- Ba2BiNbO6 (space group C2/m), -0.8% uniaxial strain along [001]: r²SCAN (remark: without LO-TO splitting) top optical phonon 755 cm-1
- VHfWO₆ (space group P312, no. 149): r²SCAN (remark: not the ground state; without LO-TO splitting) top optical phonon 761 cm-1
- AlV₃Nb₂ (space group R3̄m, no. 166), +1.2% biaxial strain in the (11-20) plane: r²SCAN (remark: without LO-TO splitting) top optical phonon 438 cm-1
- GeClBr (space group C2/m, no. 12): rVV10 (remark: doubtful: it relaxed to a cell whose proportions differ from the given one's by over 8%; without LO-TO splitting) top optical phonon 218 cm-1
- AuLa₂LiO₂Se₂ (space group P4̄m2, no. 115), +1.6% biaxial strain in the (001) plane: GGA-PBEsol (remark: without LO-TO splitting) top optical phonon 421 cm-1
- N₂O (space group Pnma, no. 62), at 4 GPa: rVV10 (remark: without LO-TO splitting) top optical phonon 2251 cm-1
- PtCo₃ (space group Pm3̄m, no. 221): EAM (force field) (remark: without LO-TO splitting) top optical phonon 278 cm-1
- AlMoTi₂ (space group P4/mmm, no. 123): GGA-PBEsol (remark: without LO-TO splitting) top optical phonon 316 cm-1
- AlFeMn₂ (space group P4/mmm, no. 123), on the lattice of Mn2FeGa: MACE-MPA-0 (machine-learned potential) (remark: without LO-TO splitting) top optical phonon 308 cm-1
- MgTiCuZn (space group F-43m): PET-MAD-S 1.6 (machine-learned potential) (remark: without LO-TO splitting) top optical phonon 293 cm-1
- chalcopyrite AgGaS2 (space group I-42d): r2SCAN+D3(BJ) (remark: without LO-TO splitting) top optical phonon 368 cm-1; vs lab value: highest zone-centre phonon = 368 cm⁻¹ (a transverse E mode)
- FeSi₂ (space group P4/mmm, no. 123), +1% uniaxial strain along [001]: vdW-DF3-opt1 (remark: without LO-TO splitting) top optical phonon 529 cm-1
- Bi3SbSe6 (space group R3m): optB88-vdW (remark: without LO-TO splitting) top optical phonon 185 cm-1
- La3YO8 (space group Cm), on the lattice of YLu3O8: MACE-MPA-0 (machine-learned potential) (remark: without LO-TO splitting) top optical phonon 1016 cm-1
- K₃H₂F (space group Immm, no. 71), at 1.5 GPa: GGA-PBEsol (remark: without LO-TO splitting) top optical phonon 741 cm-1
- SnZn₂SiAs₄ (space group I4̄2m, no. 121): r²SCAN (remark: without LO-TO splitting) top optical phonon 407 cm-1